Comparing methods with experiment: formation energy

monoclinic NiP2 (C2/c): calculated: OFR2 -0.401 eV/atom; DFT (PBE) -0.39 eV/atom; DFT (LDA) -0.456 eV/atom; DFT (r2SCAN) -0.416 eV/atom; AM05 -0.429 eV/atom; LAK -0.343 eV/atom; B3LYP -0.448 eV/atom; PBE0 -0.507 eV/atom | expt.: -129.3 kJ/mol, or -0.4467 eV/atom (formation enthalpy, 298 K, relative to white phosphorus)
K2S3 (Cmc21): calculated: r2SCAN+rVV10 -0.972 eV/atom; HSEsol -0.893 eV/atom; hybrid DFT (HSE06) -0.86 eV/atom; DFT (r2SCAN) -0.955 eV/atom; DFT (PBEsol) -0.839 eV/atom; PET-OMAD-S (machine-learned potential) -0.84 eV/atom; DFT (PBE) -0.809 eV/atom; PET-MAD-S 1.6 (machine-learned potential) -1.004 eV/atom | expt.: -467 kJ/mol, or -0.969 eV per atom (formation enthalpy, at 298 K, from a table of recommended values)
Ag2F (P-3m1): calculated: SevenNet-l3i5 (machine-learned potential) -0.733 eV/atom; DFT (LDA) -0.769 eV/atom | expt.: -212 kJ/mol, or -0.732 eV/atom (formation enthalpy)
pyrargyrite Ag3SbS3 (R3c): calculated: PET-OMat-S+D3(BJ) (machine-learned potential) -0.189 eV/atom; HSE06+D3 -0.177 eV/atom; PET-OMAD-S (machine-learned potential) -0.127 eV/atom; r2SCAN+rVV10 -0.196 eV/atom; DFT (PBEsol) -0.131 eV/atom | expt.: -141 kJ/mol, or -0.209 eV/atom (formation enthalpy, 298 K, EMF)